{"formula": "BaMnO3", "sg": "R3m, no. 160", "case": "nitrogen at the oxygen position (site 3 of 3), 1 out of 18", "xc": "r²SCAN+rVV10", "remark": "doubtful", "computed largest E_g near the Fermi energy [eV]": 1.041}
{"formula": "RbLaSiC4N8", "sg": "I-4", "case": "neutral N vacancy (3-fold site), 30-atom cell", "xc": "DD-r²SCANH", "remark": "doubtful", "computed largest E_g near the Fermi energy [eV]": 3.184}
{"formula": "CdCu2S4Si", "sg": "Pmn21, no. 31", "case": "palladium at the cadmium position, 1 out of 4", "xc": "hybrid DFT (HSE06)", "computed largest E_g near the Fermi energy [eV]": 1.576, "computed E_gap (HOMO-LUMO) [eV]": 0.536, "measured": "undoped CdCu2S4Si (orthorhombic, Pmn21): band gap = 2.45 eV"}
{"formula": "GaN8Sc6Y", "sg": "Pmm2, no. 25", "case": "neutral scandium vacancy (site 3 of 6), 32 atoms per supercell", "xc": "hybrid DFT (HSE06)", "remark": "doubtful: the moment doesn't fit the electron count, so bands are partly filled on this k-mesh", "computed largest E_g near the Fermi energy [eV]": 0.861, "computed E_gap (HOMO-LUMO) [eV]": 0.000, "total magnetization of the cell [μ_B]": 2.75, "largest local spin magnetic moment μ_spin [μ_B]": 0.493}
{"formula": "PbGe4O9", "sg": "C2", "xc": "TASK", "computed largest E_g near the Fermi energy [eV]": 5.340, "computed E_gap (HOMO-LUMO) [eV]": 5.340}
{"formula": "Pb7Se3Te4", "sg": "P1, no. 1", "case": "neutral tellurium vacancy (site 3 of 4), 42 atoms per supercell", "xc": "AM05", "computed largest E_g near the Fermi energy [eV]": 0.510, "computed E_gap (HOMO-LUMO) [eV]": 0.510}
{"formula": "OZn", "sg": "I4cm, no. 108", "case": "gallium at the zinc position, 1 out of 16", "xc": "AM05+U", "computed largest E_g near the Fermi energy [eV]": 1.716, "computed E_gap (HOMO-LUMO) [eV]": 0.000, "measured": "undoped OZn (phase not stated): band gap = 3.37 eV (bulk literature value)"}
{"formula": "YScO3", "sg": "Pnma", "case": "Lu substituting for Sc, 1 in 8", "xc": "DD-RSH-CAM", "computed largest E_g near the Fermi energy [eV]": 7.793, "computed E_gap (HOMO-LUMO) [eV]": 7.793, "measured": "YScO3 (amorphous): band gap = 6.0 eV (film)"}
{"formula": "Cu2Ga2STe3", "sg": "C2", "case": "Pb substituting for Cu, 1 in 8", "xc": "hybrid DFT (HSE06)", "computed largest E_g near the Fermi energy [eV]": 1.006, "computed E_gap (HOMO-LUMO) [eV]": 0.000}
{"formula": "CuH6N2Br", "sg": "C2/c", "case": "Pb substituting for Cu, 1 in 4", "xc": "HSE06+D3(BJ)", "computed largest E_g near the Fermi energy [eV]": 1.331, "computed E_gap (HOMO-LUMO) [eV]": 1.156, "total magnetization of the cell [μ_B]": 1, "largest local spin magnetic moment μ_spin [μ_B]": 0.202}
{"formula": "Al2CaS4", "sg": "I422, no. 97", "case": "barium at the calcium position, 1 out of 4", "xc": "BLYP", "computed largest E_g near the Fermi energy [eV]": 3.409, "computed E_gap (HOMO-LUMO) [eV]": 3.409, "measured": "Al2CaS4 (Fddd): optical gap = 4.83 eV (at 13 K, by optical absorption, on a single crystal)"}
{"formula": "Al2As8GaIn5", "sg": "Pm, no. 6", "case": "neutral indium vacancy (site 5 of 5), 32 atoms per supercell", "xc": "DFT (r2SCAN)", "computed largest E_g near the Fermi energy [eV]": 0.512, "computed E_gap (HOMO-LUMO) [eV]": 0.000}